EuIr4In2Ge4 in I-42m / r2SCAN meta-GGA / free path beyond which half of the heat is carried at 300 K by the Boltzmann equation in r2SCAN: 57.0 nm / share of the heat-carrying phonons' scattering that is by four-phonon collisions at 300 K by the Boltzmann equation in r2SCAN: 4.4 %
rhombohedral Ba2PbCeO6 in R-3 / HSE06 hybrid DFT / electronic permittivity: 4.55 / lowest optical vibration at Γ: 8 cm⁻¹ / highest vibration at Γ, with the longitudinal shift: 689 cm⁻¹
tin monoxide in Pca2$_{1}$, orthorhombic / r2SCAN+rVV10 / energy of formation: -1.41 eV/atom; vs measured: SnO (P4/nmm): formation enthalpy = -285.8 kJ/mol (298 K)
Sc$_{5}$AsTe$_{5}$ in C2/m, monoclinic / Meep, on r2SCAN / wire-grid extinction ratio at 365 nm: 23.7 dB / wire-grid transmittance at 365 nm: 67 %
NiV2O6 in P-1 / r2SCAN+U, with HSE06's ε∞ / static permittivity: 14.6
LaNi$_{3}$Rh$_{2}$ in Cmmm, orthorhombic / r2SCAN meta-GGA / phonon-limited resistivity at 300 K along the best direction in r2SCAN, with any correction for spin-orbit coupling: 24.34 μΩ cm
MgCdZn$_{2}$Te$_{4}$ in I$\bar{4}$2m, tetragonal / AMSET without the carriers' screening of phonons (r2SCAN's bands fitted to HSE06's, with spin-orbit coupling) / mobility of holes at 600 K by AMSET: 20 cm²/(V s) / peak power factor with holes at 600 K by AMSET: 11.4 μW/(cm K²) / Seebeck coefficient with 10¹⁹ holes per cm³ at 600 K by AMSET: 389 μV/K / peak figure of merit with holes at 600 K for an assumed lattice: 0.48 / mobility of holes at 600 K by AMSET along the second-best axis: 20 cm²/(V s) / rate at which polar phonons scatter holes in the pure crystal at 600 K: 126.0 per ps
W$_{3}$NiB$_{3}$ in Cmcm, orthorhombic / r2SCAN meta-GGA / bulk modulus: 352 GPa
Mg$_{3}$ZnSe$_{4}$ in Pmn2$_{1}$, orthorhombic, temperature: 300 / r2SCAN meta-GGA / lattice thermal conductivity along c at 300 K by the Boltzmann equation in r2SCAN: 12.43 W/(m K)
Cd$_{4}$O$_{3}$(OH)$_{2}$ in P$\bar{3}$m1, trigonal / r2SCAN+D4 (remark: without LO-TO splitting) / top optical phonon: 3779 cm-1
columbite-type tin dioxide / r2SCAN+rVV10 / lattice thermal conductivity along a at 300 K by the Boltzmann equation in r2SCAN: 27.52 W/(m K) / lattice thermal conductivity along b at 300 K by the Boltzmann equation in r2SCAN: 25.11 W/(m K) / lattice thermal conductivity along c at 300 K by the Boltzmann equation in r2SCAN: 31.80 W/(m K) / free path beyond which half of the heat is carried at 300 K by the Boltzmann equation in r2SCAN: 96.8 nm / mean lattice thermal conductivity with one isotope of each element at 300 K by the Boltzmann equation in r2SCAN: 29.29 W/(m K) / share of the heat-carrying phonons' scattering that is by four-phonon collisions at 300 K by the Boltzmann equation in r2SCAN: 2.4 %; vs measured: SnO2 (P42/mnm): thermal conductivity = 98 W/(m K) (along c, 300 K); SnO2 (rutile, P42/mnm): thermal conductivity = 55 W/(m K) (in the basal plane)
YTaB$_{4}$ in Pbam, orthorhombic / r2SCAN meta-GGA / volume: 10.9 Å³/atom
Li2Cd5O5 in C2/m, (102) surface / r2SCAN meta-GGA / surface energy: 0.67 J/m2
Ba$_{3}$Pt$_{2}$O$_{7}$ in Cc, monoclinic / r2SCAN meta-GGA (remark: the magnetic order is undecided) / net moment: 0.08 μB/atom
LiBaGe2 in Pnma, (001) surface / r2SCAN meta-GGA / work function: 2.66 eV
Tb3Ag3Ga8 in Immm / anisotropic Eliashberg theory in r2SCAN / superconducting temperature by anisotropic Eliashberg theory in r2SCAN: 0.0 K